formula & space group & theory & remark & result & experiment \\
\hline
Cs$_{4}$PI & C2/m, #12 & DFT-r2SCAN & - & ρ 3.350 g/cc; average nearest-neighbour interatomic distance 3.579 Å; average distance between P and its 8 nearest neighbours 3.624 Å & - \\
Zn$_{2}$Cd$_{4}$SeTe$_{5}$ & P3m1, #156 & DFT-r2SCAN & - & ρ 5.634 g/cc; average nearest-neighbour interatomic distance 2.693 Å; lattice constant a 4.477 Å; c-axis length 22.03 Å; ⟨d$_{NN}$⟩ (Zn site, 4-fold coordination) 2.668 Å & - \\
Si$_{3}$Ge$_{4}$ & R-3m, #166 & DFT-r2SCAN & - & ρ 4.128 g/cc; average nearest-neighbour interatomic distance 2.391 Å; lattice constant a 3.936 Å; c-axis length 67.41 Å; ⟨d$_{NN}$⟩ (Si site, 4-fold coordination) 2.397 Å & - \\
TaNbMo$_{6}$ & Amm2, #38 & DFT-r2SCAN & - & ρ 10.93 g/cc; average nearest-neighbour interatomic distance 2.748 Å; lattice constant a 4.501 Å; cell parameter along the b axis 6.370 Å; c-axis length 9.006 Å; ⟨d$_{NN}$⟩ (Ta site, 8-fold coordination) 2.763 Å & - \\
V$_{3}$Ta$_{5}$ & P4/mmm, #123 & DFT-r2SCAN & - & ρ 13.47 g/cc; average nearest-neighbour interatomic distance 2.728 Å; lattice constant a 3.184 Å; c-axis length 12.87 Å; ⟨d$_{NN}$⟩ (Ta site, 8-fold coordination) 2.788 Å & - \\
Ba2ScRuO6 & Fm-3m & DFT-PBEsol & not the ground state & ρ 6.503 g/cc; average nearest-neighbour interatomic distance 2.148 Å; lattice constant a 8.081 Å; ⟨d$_{NN}$⟩ (Sc site, 6-fold coordination) 2.087 Å & a = 8.121 Å (powder, combined neutron and synchrotron X-ray Rietveld refinement) \\
HfGe$_{3}$O$_{8}$ & Pm, #6 & DFT-PBEsol & - & ρ 5.225 g/cc; average nearest-neighbour interatomic distance 1.810 Å; lattice constant a 5.229 Å; cell parameter along the b axis 3.783 Å; c-axis length 8.424 Å; conventional unit-cell parameter β 90.42 deg & - \\
PtAu$_{5}$ & Cmmm, #65 & DFT-r2SCAN & - & ρ 19.08 g/cc; average nearest-neighbour interatomic distance 2.852 Å; lattice constant a 4.172 Å; cell parameter along the b axis 12.05 Å; c-axis length 4.085 Å; ⟨d$_{NN}$⟩ (Pt site, 12-fold coordination) 2.885 Å & - \\
B$_{4}$NP$_{3}$ & P3m1, #156 & DFT-r2SCAN & - & ρ 3.029 g/cc; average nearest-neighbour interatomic distance 1.820 Å; lattice constant a 3.062 Å; c-axis length 10.14 Å; mean radius of the first coordination shell around the boron site 1.878 Å & - \\
MoSe2 & P63mc & r2SCAN+rVV10 & - & ρ 6.927 g/cc; average nearest-neighbour interatomic distance 2.545 Å; lattice constant a 3.296 Å; c-axis length 12.94 Å; ⟨d$_{NN}$⟩ (Mo site, 6-fold coordination) 2.545 Å & MoSe2 (2H, P63/mmc): density = 6.9 g/cm³ \\
Al$_{4}$TeSe$_{2}$S & Pm, #6 & r2SCAN+D3(BJ) & - & ρ 3.398 g/cc; average nearest-neighbour interatomic distance 2.423 Å; lattice constant a 6.525 Å; cell parameter along the b axis 3.787 Å; c-axis length 8.694 Å; conventional unit-cell parameter β 104.5 deg & - \\
LaAlSe$_{2}$ & Pmn2$_{1}$, #31 & DFT-HSE06 & - & ρ 5.551 g/cc; average nearest-neighbour interatomic distance 2.693 Å; lattice constant a 4.153 Å; cell parameter along the b axis 7.834 Å; c-axis length 5.954 Å; mean radius of the first coordination shell around the aluminum site 2.444 Å & - \\
NaZnTeH & R-3m & DFT-r2SCAN & - & ρ 4.166 g/cc; average nearest-neighbour interatomic distance 2.195 Å; lattice constant a 4.257 Å; c-axis length 33.07 Å; ⟨d$_{NN}$⟩ (Te site, 3-fold coordination) 2.678 Å & - \\
InGa$_{2}$BSb$_{3}$P & Cm, #8 & DFT-r2SCAN & - & ρ 5.421 g/cc; average nearest-neighbour interatomic distance 2.371 Å; lattice constant a 13.88 Å; cell parameter along the b axis 4.117 Å; c-axis length 7.188 Å; conventional unit-cell parameter β 99.48 deg & - \\
chalcopyrite cadmium germanium arsenide & - & DFT-r2SCAN & - & ρ 5.504 g/cc; average nearest-neighbour interatomic distance 2.496 Å; lattice constant a 5.981 Å; c-axis length 11.30 Å; ⟨d$_{NN}$⟩ (Cd site, 4-fold coordination) 2.647 Å & density = 5.6 g/cm³ (chalcopyrite, pycnometric), a = 5.943, c = 11.217 Å (chalcopyrite, 298 K) \\
Fe$_{6}$In$_{5}$Pb & Immm, #71 & DFT-r2SCAN & - & ρ 8.218 g/cc; average nearest-neighbour interatomic distance 2.683 Å; lattice constant a 5.330 Å; cell parameter along the b axis 9.180 Å; c-axis length 9.221 Å; average distance between In and its 6 nearest neighbours 2.741 Å & - \\